## NbAlC [P4/nmm]
DFT-PBE results
density of states within about 0.2 eV of the Fermi level: 0.455 states/eV per atom

## hcp ruthenium metal, at 3 GPa
WC results
density of states within about 0.2 eV of the Fermi level: 0.756 states/eV per atom
mean Fermi velocity: 7.091 10⁵ m/s

## fcc Ir [Fm-3m], +3% biaxial strain in the (001) plane, other dimensions held
optB86b-vdW results
density of states within about 0.2 eV of the Fermi level: 1.051 states/eV per atom
mean Fermi velocity: 7.095 10⁵ m/s
Drude plasma energy (mean over directions): 9.907 eV
Drude plasma energy (in the basal plane): 9.970 eV
Drude plasma energy (along c): 9.782 eV
resistivity times mean free path, ρλ (mean over directions): 3.849 10⁻¹⁶ Ω m²
observed: Ir (Fm-3m): product of resistivity and mean free path = 3.8 10⁻¹⁶ Ω m² (film, 295 K, by Fuchs' model, Fuchs-Sondheimer fit of resistivity against thickness)

## CaRh2Ge2 [I4/mmm], in the CaRh2Si2 lattice
DFT-PBEsol results
density of states within about 0.2 eV of the Fermi level: 0.313 states/eV per atom

## hcp zinc metal [P6_3/mmc], biaxial ε_∥ = +4.5%, (11-20) plane
DFT-PBEsol results
density of states within about 0.2 eV of the Fermi level: 0.236 states/eV per atom
mean Fermi velocity: 12.93 10⁵ m/s
Drude plasma energy (mean over directions): 9.049 eV
resistivity times mean free path, ρλ (mean over directions): 8.899 10⁻¹⁶ Ω m²
mean in-plane stress, positive in tension: 6.636 GPa
observed: unstrained Zn (P63/mmc): plasma energy = 10.01 eV

## CuAl [P2/m], in the AgAl lattice
SCAN results
density of states within about 0.2 eV of the Fermi level: 0.377 states/eV per atom

## Li3Ga2 [R-3m]
PBEsol+D3(BJ) results
density of states within about 0.2 eV of the Fermi level: 0.176 states/eV per atom

## Mo2CGe [P63/mmc], on the lattice of Ti2CGe
DFT-PBE results
density of states within about 0.2 eV of the Fermi level: 0.565 states/eV per atom

## HfVNb2N4 [P-6m2]
DFT-PBEsol results
density of states within about 0.2 eV of the Fermi level: 0.256 states/eV per atom
shear modulus (Hill average): 185.4 GPa
Young's modulus (Hill average): 465.7 GPa
elastic constant C11: 579.8 GPa
elastic constant C12: 183.3 GPa
elastic constant C13: 174.0 GPa

## ReB2 (rhenium diboride) [R-3m]
rev-vdW-DF2 results
density of states within about 0.2 eV of the Fermi level: 0.276 states/eV per atom

## fcc metallic rhodium
WC results
density of states within about 0.2 eV of the Fermi level: 1.269 states/eV per atom
mean Fermi velocity: 6.207 10⁵ m/s

## hexagonal close-packed yttrium, at 1 GPa
SCAN results
density of states within about 0.2 eV of the Fermi level: 1.851 states/eV per atom
mean Fermi velocity: 2.791 10⁵ m/s

## Be [P63/mmc], +1.5% biaxial strain in the (10-10) plane
DFT-PBEsol results
density of states within about 0.2 eV of the Fermi level: 0.062 states/eV per atom
Drude plasma energy (mean over directions): 5.471 eV
resistivity times mean free path, ρλ (mean over directions): 20.51 10⁻¹⁶ Ω m²
energy relative to the unstrained cell: 3.582 meV/atom
mean in-plane stress, positive in tension: 4.815 GPa

## B11 ZrAg [P4/nmm]
DFT (LDA) results
density of states within about 0.2 eV of the Fermi level: 0.545 states/eV per atom
mean Fermi velocity: 5.147 10⁵ m/s

## PtCu2 [I4/mmm]
r2SCAN+SOC results
density of states within about 0.2 eV of the Fermi level: 0.379 states/eV per atom
mean Fermi velocity: 7.510 10⁵ m/s

## NiAl (nickel monoaluminide) [P4/mmm], in the NiZn lattice
DFT-PBE results
density of states within about 0.2 eV of the Fermi level: 0.516 states/eV per atom
mean Fermi velocity: 5.956 10⁵ m/s
largest spin moment on one atom: 0.000 μB

## C15 HfW2 [Fd-3m], under uniaxial strain of -0.5% in the [111] direction
optB88-vdW results
density of states within about 0.2 eV of the Fermi level: 0.433 states/eV per atom

## CuAl3 [Pm-3m]
DFT-PBEsol results
density of states within about 0.2 eV of the Fermi level: 0.350 states/eV per atom
mean Fermi velocity: 12.80 10⁵ m/s
shear modulus (Hill average): 39.45 GPa
Young's modulus (Hill average): 104.6 GPa
elastic constant C11: 177.5 GPa
elastic constant C12: 61.41 GPa

## AgCuIn2 [P3m1]
r2SCAN+SOC results
density of states within about 0.2 eV of the Fermi level: 0.336 states/eV per atom

## AlB2-type TaB2 [P6/mmm], -3% biaxial strain in the (11-20) plane
DFT (LDA) results
density of states within about 0.2 eV of the Fermi level: 0.295 states/eV per atom
mean Fermi velocity: 9.301 10⁵ m/s
Drude plasma energy (mean over directions): 9.328 eV
resistivity times mean free path, ρλ (mean over directions): 5.846 10⁻¹⁶ Ω m²

## ScAg2Al [Fm-3m]
DFT-PBEsol results
density of states within about 0.2 eV of the Fermi level: 0.403 states/eV per atom
mean Fermi velocity: 5.835 10⁵ m/s
shear modulus (Hill average): 32.35 GPa
Young's modulus (Hill average): 88.19 GPa
elastic constant C11: 124.2 GPa
elastic constant C12: 98.91 GPa

## WPtSi [F-43m]
PW91 results
density of states within about 0.2 eV of the Fermi level: 1.154 states/eV per atom
mean Fermi velocity: 2.876 10⁵ m/s

## Sr3Al2Si2 [Immm]
DFT-PBEsol results
density of states within about 0.2 eV of the Fermi level: 0.309 states/eV per atom

## Nb2AlC [P6_3/mmc], in the V2AlC lattice
DFT-PBE results
density of states within about 0.2 eV of the Fermi level: 0.293 states/eV per atom